First-principles data

C2I (P2/c) was studied in r2SCAN+rVV10, where its enthalpy of formation equals 0.04 eV atom⁻¹. the potassium uranium vanadium oxide KUVO6 (Cmcm, no. 63) was studied in the learned potential PET-OMATPES, at its own relaxed structure and not DFT's, where its MLIP-relaxed volume equals 14.78 Å³ per atom, its MLIP formation energy (MLIP-relaxed structures) equals -2.659 eV atom⁻¹ and its MLIP energy above competing phases (MLIP-relaxed structures) equals 239 meV atom⁻¹. In the lab, KUVO6 (P21/c) shows a volume of 15.65 Å³/atom (diffraction). MgAsP (Pna21, no. 33) was studied in r2SCAN meta-GGA, where its computed E_gap equals 1.41 eV. the cerium titanium oxide CeTi2O6 (C2/c, no. 15) was studied in r2SCAN meta-GGA, where its mass density equals 5.20 g/cm^3, its formation energy ΔE_cp relative to the most competing phases equals 40 meV atom⁻¹ and its cohesive energy E_c equals 6.79 eV atom⁻¹.